First-principles data

When a B_Ga center in chalcopyrite CuGaSe2 (1 of 10 replaced) is calculated with r2SCAN, the lattice constant a is 5.569 Å, the lattice constant c is 10.98 Å, the mean distance from the doped site to its 4 nearest neighbours is 2.116 Å and the change in volume per atom is -2.437 %.
We ran r2SCAN+D3(BJ) on a Sb_S center (site 2 of 4) in hexagonal TaNbW2S8 in No. 187 (1 of 24 replaced) and found that its lattice constant a is 3.256 Å, its lattice constant c is 24.73 Å, its mean distance from the doped site to its 3 nearest neighbours is 2.773 Å and its change in volume per atom is 1.446 %.
We ran r2SCAN on a Sb_Si center (site 5 of 5) in tetragonal VMo4Si10 in No. 139 (10% Sb-doped) and found that its lattice constant a is 3.229 Å, its lattice constant c is 39.91 Å, its mean distance from the doped site to its 10 nearest neighbours is 2.836 Å and its change in volume per atom is 5.038 %.
We ran r2SCAN on an Y_Sc center (site 2 of 5) in triclinic Sc2Te3 in No. 2 (1 of 16 replaced) and found that its lattice constant a is 7.211 Å, its lattice constant b is 7.219 Å, its lattice constant c is 13.85 Å, its mean distance from the doped site to its 6 nearest neighbours is 3.039 Å and its change in volume per atom is 1.105 %.
When a Nb_Ti center in rhombohedral TiTa4 in No. 166 (1 of 7 replaced) is calculated with r2SCAN, the lattice constant a is 4.664 Å, the lattice constant c is 14.24 Å, the mean distance from the doped site to its 8 nearest neighbours is 2.835 Å and the change in volume per atom is 0.186 %.
When a P_O center (site 1 of 3) in brownmillerite Sr2In2O5 (1 of 20 replaced) is calculated with r2SCAN, the lattice constant a is 16.23 Å, the lattice constant b is 6.062 Å, the lattice constant c is 5.897 Å, the mean distance from the doped site to its 2 nearest neighbours is 2.492 Å and the change in volume per atom is 2.739 %.
We ran PBEsol on trigonal Ru2CoAg in No. 156 and found that its lattice constant a is 2.688 Å, its lattice constant c is 8.648 Å, its density is 11.32 g/cm³, its mean distance to the nearest neighbour is 2.563 Å and its shortest distance between two atoms is 2.501 Å.
We ran r2SCAN on a Pd_Rh center in cubic MgScRhZn in No. 216 (1 of 8 replaced) and found that its lattice constant a is 6.431 Å, its mean distance from the doped site to its 8 nearest neighbours is 2.808 Å and its change in volume per atom is 0.486 %.
When tetragonal Ca4BiTe2I in No. 139 is calculated with r2SCAN, the lattice constant a is 6.422 Å and the lattice constant c is 13.03 Å.
We ran r2SCAN on a Te_S center (site 2 of 3) in monoclinic V5S8 in No. 12 (1 of 16 replaced) (remark: doubtful) and found that its lattice constant a is 11.45 Å, its lattice constant b is 6.735 Å, its lattice constant c is 8.154 Å, its mean distance from the doped site to its 3 nearest neighbours is 2.673 Å and its change in volume per atom is 3.848 %.
We ran r2SCAN on orthorhombic SnSiGe2 in No. 26 and found that its lattice constant a is 4.095 Å, its lattice constant b is 7.117 Å and its lattice constant c is 6.778 Å.
When Ag substituting for Cd (next to 4 S) in Mg2Cd3S4Te in I-4m2 (1 in 15) is calculated with r2SCAN, the lattice constant a is 4.181 Å, the lattice constant c is 29.63 Å, the mean distance from the doped site to its 4 nearest neighbours is 2.576 Å and the change in volume per atom is -0.260 %.
When oP10-CrB4 is calculated with r2SCAN, the lattice constant a is 4.705 Å, the lattice constant b is 5.445 Å, the lattice constant c is 2.845 Å, the density is 4.338 g/cm³, the mean distance to the nearest neighbour is 1.787 Å and the mean distance from Cr to its 12 nearest neighbours is 2.166 Å. In the lab, it shows a = 4.747, b = 5.48, c = 2.868 Å (single crystal, single-crystal X-ray diffraction, on the paper's own axes) and a density of 4.25 g/cm³ (orthorhombic).
We ran r2SCAN on a Pt_Co center in monoclinic Ti4CoAl3 in No. 8 (1 of 5 replaced) and found that its lattice constant a is 10.74 Å, its lattice constant b is 3.013 Å, its lattice constant c is 9.202 Å, its mean distance from the doped site to its 12 nearest neighbours is 2.775 Å and its change in volume per atom is 1.006 %.
We ran r2SCAN on trigonal Ba3ScBi2O9 in No. 164 and found that its lattice constant a is 6.011 Å and its lattice constant c is 7.378 Å.
When a Co_Cu center in monoclinic Cu2Al2SSe3 in No. 5 (25% Co-doped) is calculated with HSE06, the lattice constant a is 12.16 Å, the lattice constant b is 5.593 Å, the lattice constant c is 5.553 Å, the mean distance from the doped site to its 4 nearest neighbours is 2.432 Å and the change in volume per atom is 0.170 %.
When a Pb_Bi center in orthorhombic IrBiS in No. 29 (1 of 8 replaced) is calculated with r2SCAN, the lattice constant a is 6.197 Å, the lattice constant b is 6.169 Å, the lattice constant c is 6.204 Å, the mean distance from the doped site to its 4 nearest neighbours is 2.716 Å and the change in volume per atom is -0.137 %.
We ran r2SCAN on a P_S center (next to 1 Ag, 1 In and 2 Sb) in orthorhombic AgInSbS4 in No. 74 (1 of 16 replaced) and found that its lattice constant a is 7.623 Å, its lattice constant b is 7.701 Å, its lattice constant c is 11.02 Å, its mean distance from the doped site to its 4 nearest neighbours is 2.544 Å and its change in volume per atom is -0.401 %.
We ran r2SCAN on Ru substituting for Ni in L10 NiPt in P4/mmm (1 in 16) and found that its lattice constant a is 2.706 Å, its lattice constant c is 3.610 Å, its mean distance from the doped site to its 12 nearest neighbours is 2.670 Å and its change in volume per atom is 0.782 %.
When monoclinic Bi2Sb2STe5 in No. 8 is calculated with r2SCAN+D3(BJ), the lattice constant a is 7.406 Å, the lattice constant b is 4.276 Å and the lattice constant c is 20.45 Å.
We ran r2SCAN on tetragonal FeSi2 in No. 123 and found that its lattice constant a is 2.680 Å, its lattice constant c is 5.106 Å, its density is 5.072 g/cm³, its mean distance to the nearest neighbour is 2.340 Å and its shortest distance between two atoms is 2.336 Å. In experiments on it, a = 2.69, c = 5.09 Å (α) and the density is 4.75 g/cm³ (tetragonal).
When β-HgS in F-43m is calculated with r2SCAN, the lattice constant a is 5.928 Å. When it is measured, a = 5.852 Å (diffraction).
We ran r2SCAN on an As_N center in orthorhombic Ca4PdN2 in No. 63 (12.5% As-doped) and found that its lattice constant a is 3.738 Å, its lattice constant b is 12.21 Å, its lattice constant c is 12.53 Å, its mean distance from the doped site to its 6 nearest neighbours is 2.886 Å and its change in volume per atom is 4.566 %.
We ran r2SCAN on orthorhombic InGa2AlP4 in No. 25 and found that its lattice constant a is 3.930 Å, its lattice constant b is 3.936 Å and its lattice constant c is 11.18 Å.